3R-MoTe2, two-dimensional crystal, 1 layer | rev-vdW-DF2 | electron affinity χ 3.99 eV [experiment: MoTe2 (P63/mmc): electron affinity 4.14 eV (film, 5.6 nm, UPS valence edge combined with the Tauc gap)]
stishovite (SiO2), (001) surface plane, 4.0 Å film | HSE06@PBE | electron affinity χ 4.47 eV [experiment: SiO2 (phase not stated): electron affinity 0.9 eV]
KCaCO3F [P-6m2], (11-20) surface, 7.7 Å film | WC | electron affinity χ 1.20 eV
fluorite CaF2(111), 9.2 Å film | GGA-PBEsol | electron affinity χ 1.16 eV
sphalerite-type CdSe(110), 13.2 Å film | WC | electron affinity χ 4.67 eV [experiment: CdSe (hexagonal, P63mc): electron affinity 4.95 eV]
NaCl-type SnSe(001), 8.9 Å film | MS2 | electron affinity χ 3.81 eV [experiment: SnSe (orthorhombic (GeS-type, Pnma)): electron affinity 4.03 eV ((100) face, photoemission plus optical absorption)]
monoclinic Mg4Zn3O7(100) [C2/m], 9.5 Å film | r2SCAN+D3(BJ)-ATM | electron affinity χ 2.26 eV
monoclinic Ba2LaSbO6(010) [C2/m], 9.1 Å film | PBE+D3(BJ) | electron affinity χ 2.63 eV